DFT results

DFT (LDA) predicts that orthorhombic HfSi3O8 (space group Immm) (remark: doubtful: it includes the strain energy of another functional's geometry) has a mixing energy relative to HfO2 and SiO2 in the P42/mnm structure of 159.1 meV/atom.
revPBE gives cubic perovskite SrSnO3 a Voigt–Reuss–Hill shear modulus of 88.08 GPa, an E_Hill of 214.8 GPa, an elastic constant C11 of 262.7 GPa, an elastic constant C12 of 60.07 GPa, an elastic constant C44 of 80.21 GPa and a ν_H of 0.220.
TPSS gives the Ti_Mn defect in tetragonal MnGaGe (space group P4/nmm) (doped with 12.5% titanium) a N(E) within ~0.4 eV of E_F of 0.429 states/eV per atom, a spin polarization near E_F of 16.26 %, a net μ_spin per cell of 15.59 Bohr magnetons and a maximum site-projected spin moment of 2.399 Bohr magnetons.
In the lab, Ni (Fm-3m) shows an ordered moment of 0.6 μB (for Ni, reduced to saturation at 0 K). DFT (LDA) predicts that fcc Ni has a N(E) within ~0.2 eV of E_F of 1.653 states/eV per atom, an avg. Fermi velocity v_F of 2.886 10⁵ m/s, a spin polarization near E_F of -79.59 % and a maximum site-projected spin moment of 0.620 Bohr magnetons.
HSEsol predicts that trigonal ScGaAlN3 (space group P3m1) has a theoretical VBM–CBM gap of 2.51 eV.
DFT-PBE predicts that Ga5P4Sb (space group Imm2) (remark: without LO-TO splitting) has an ω_max(Γ) of 361 cm⁻¹.
DFT-PBE predicts that the F_O defect (6-fold site) in tetragonal Sr2HfTiO6 (space group I4/m) (substitution level 1/18) has a length of lattice vector a of 5.680 Å, a unit-cell edge length c of 8.181 Å, an average nearest-neighbor distance at the 2-coordinate dopant site of 2.198 Å and a lattice volume change on a per-atom basis of 1.101 %.
PBE0@PBE gives monoclinic In2GaAl2AsSb4 (space group C2) a theoretical VBM–CBM gap of 1.42 eV.
DFT (LDA) gives a 2D sheet of 1T-TiSe2 (space group P-3m1) (3-layer-thick film) an energy of cleavage of 0.35 J/m^2.
DFT-PBEsol gives the neutral P_Al defect (4-fold site) in rhombohedral Al2NP (space group R3m) (28-atom simulation cell, with respect to the elemental phases) a ΔE_f of 1.63 eV.
DFT-PBE gives the P_C defect (site 3 of 4) in trigonal SnGe7C4 (space group P3m1) (doped with 25% phosphorus) a N(E) within ~0.4 eV of E_F of 0.270 states/eV per atom.
DFT-r2SCAN predicts that tetragonal LaBi2Pb (space group P4/mmm) (remark: doubtful: the cell and its end members may not have kept one structure) has a mixing energy relative to LaPb3 and LaBi3 in the Pm-3m structure of -8.083 meV/atom.
DFT (LDA) gives a (11-20)-oriented surface of rhombohedral CoAl (space group R-3m) (5.4 Å thick film) a WF of 4.35 eV.
DFT-PBE gives a 2D sheet of PbSeO3 a ΔH_f of -0.95 eV atom⁻¹.
DFT (LDA) predicts that the neutral V_Sb defect (next to 4 In) in monoclinic In3Ga2As3Sb2 (space group Cm) (30-atom simulation cell, with respect to the elemental phases) (remark: doubtful: it includes the strain energy of another functional's geometry) has a ΔE_f of 1.84 eV.
PET-MAD-S 1.6 (machine-learned potential) predicts that hexagonal Mg3ZnIn2 (space group P-62m) has a frequency of the lowest Γ-point optical mode (negative values denote imaginary frequencies) of 70.09 cm⁻¹.
PBE+D3(BJ) predicts that monoclinic Bi4Se3S2Te (space group Cm) (remark: doubtful: the gap is so narrow that the bands may be inverted) has an electron effective mass m* of 0.18 m0.
HSEsol predicts that a (0 1 0)-oriented surface of monoclinic CaV2O6 (space group C2/m) (7.3 Å thick film) has a theoretical VBM–CBM gap of 4.41 eV.
PBE+D3(BJ) predicts that trigonal In3GaSe3S (space group P3m1) has a length of lattice vector a of 3.927 Å and a unit-cell edge length c of 16.30 Å.
PBE+D3(BJ) gives the S_Cl defect in monoclinic Na2HCl (space group C2/m) (+0.5% equibiaxial strain in (10-10) ∥ cubic {211}, replacing 1 in every 9) (remark: doubtful: it includes the strain energy of another functional's geometry) an energy of substitution of 3.32 eV.
DFT-PBE gives the Pb_Bi defect (8-fold site) in orthorhombic NaScBi2Sb2 (space group Amm2) (doped with 10% lead) a length of lattice vector a of 4.409 Å, a lattice constant b of 4.491 Å, a unit-cell edge length c of 17.22 Å, an average nearest-neighbor distance at the 8-coordinate dopant site of 3.386 Å and a lattice volume change on a per-atom basis of 0.633 %.
DFT (LDA) gives the (11-20) surface of Pb2SSe (space group R-3m) (8.5 Å film) an EA of 3.83 eV.
DFT-PBEsol gives the neutral V_Ga defect in CuAu-I ordered InGaAs2 (space group P-4m2) (32-atom simulation cell, with respect to the elemental phases) a ΔE_f of 3.26 eV.
rev-vdW-DF2 predicts that a neutral W vacancy in WNbSe3Te (space group P3m1) (24-atom cell) has a N(E) within ~0.4 eV of E_F of 0.627 states/eV per atom.